First-principles data

[SevenNet-0 (machine-learned potential)] Nb2CTi (R-3m, No. 166): VRH shear modulus G = 36.73 GPa, Hill-averaged Young's modulus = 102.9 GPa, second-order elastic constant C11 = 263.2 GPa, second-order elastic constant C12 = 145.6 GPa, second-order elastic constant C13 = 127.0 GPa, second-order elastic constant C33 = 230.5 GPa
[r2SCAN] Si (silicon): VRH shear modulus G = 69.40 GPa, Hill-averaged Young's modulus = 168.0 GPa, second-order elastic constant C11 = 168.0 GPa, second-order elastic constant C12 = 60.98 GPa, second-order elastic constant C44 = 82.57 GPa; vs lab value: shear modulus 68.9 GPa, Young's modulus 161 GPa (polycrystal, polysilicon), C11 165.7 GPa (cubic, single crystal), C12 65 GPa (298 K), C44 79 GPa (diamond, single crystal, 298 K, p-type, 160 ohm cm, Debye-Sears effect)
[PET-OMat-S (machine-learned potential)] GaAlP2 (R3m, No. 160), on the lattice of GaAlAs2: VRH shear modulus G = 43.00 GPa, Hill-averaged Young's modulus = 96.45 GPa, second-order elastic constant C11 = 104.5 GPa, second-order elastic constant C12 = 15.03 GPa, second-order elastic constant C13 = 8.41 GPa, second-order elastic constant C33 = 109.5 GPa
[PET-OMat-S (machine-learned potential)] Al3As2Sb (P3m1, No. 156): VRH shear modulus G = 34.33 GPa, Hill-averaged Young's modulus = 86.18 GPa, second-order elastic constant C11 = 107.8 GPa, second-order elastic constant C12 = 34.93 GPa, second-order elastic constant C13 = 29.93 GPa, second-order elastic constant C33 = 123.1 GPa
[MACE-MPA-0 (machine-learned potential)] Ba3RhTaO7 (I4mm, No. 107): VRH shear modulus G = 46.48 GPa, Hill-averaged Young's modulus = 122.0 GPa, second-order elastic constant C11 = 203.0 GPa, second-order elastic constant C12 = 74.05 GPa, second-order elastic constant C13 = 73.18 GPa, second-order elastic constant C33 = 143.8 GPa
[PET-MAD-S 1.6 (machine-learned potential)] BaSrCdAs2 (P3m1, No. 156): VRH shear modulus G = 20.31 GPa, Hill-averaged Young's modulus = 52.27 GPa, second-order elastic constant C11 = 71.85 GPa, second-order elastic constant C12 = 33.63 GPa, second-order elastic constant C13 = 25.88 GPa, second-order elastic constant C33 = 57.59 GPa
[MACE-MPA-0 (machine-learned potential)] TiAlCo6 (P4/mmm, No. 123): VRH shear modulus G = 55.30 GPa, Hill-averaged Young's modulus = 149.9 GPa, second-order elastic constant C11 = 226.8 GPa, second-order elastic constant C12 = 123.2 GPa, second-order elastic constant C13 = 166.6 GPa, second-order elastic constant C33 = 183.3 GPa
[MACE-MPA-0 (machine-learned potential)] B2 AgMg: VRH shear modulus G = 23.39 GPa, Hill-averaged Young's modulus = 61.81 GPa, second-order elastic constant C11 = 70.64 GPa, second-order elastic constant C12 = 51.25 GPa, second-order elastic constant C44 = 41.58 GPa, Poisson's ratio νH in the Hill approximation = 0.322; vs lab value: C11 85 GPa, C12 56.35 GPa (single crystal, 300 K, ultrasonic pulse-echo), C44 48 GPa (B2, single crystal, 298 K)
[MACE-MPA-0+D3(BJ) (machine-learned potential)] CdZn2Al2O6 (R3m, No. 160): VRH shear modulus G = 41.71 GPa, Hill-averaged Young's modulus = 115.0 GPa, second-order elastic constant C11 = 206.8 GPa, second-order elastic constant C12 = 132.7 GPa, second-order elastic constant C13 = 109.5 GPa, second-order elastic constant C33 = 318.1 GPa
[MACE-MPA-0 (machine-learned potential)] TiSnSi2O8 (Immm, No. 71): VRH shear modulus G = 135.2 GPa, Hill-averaged Young's modulus = 338.2 GPa
[r2SCAN] cubic barium titanate (Pm-3m, No. 221): VRH shear modulus G = 118.9 GPa, Hill-averaged Young's modulus = 292.5 GPa, second-order elastic constant C11 = 314.9 GPa, second-order elastic constant C12 = 113.8 GPa, second-order elastic constant C44 = 132.9 GPa; vs lab value: Young's modulus 120 GPa (cubic, ceramic, above Tc), C11 214 GPa (cubic), C12 140 GPa (cubic), C44 119 GPa (cubic); BaTiO3 (P4mm): shear modulus 38 GPa (ceramic, 298 K, about 99% dense, ultrasonic)
[MEAM (force field)] MnCoNi6 (Pmm2, No. 25): VRH shear modulus G = 82.93 GPa, Hill-averaged Young's modulus = 216.8 GPa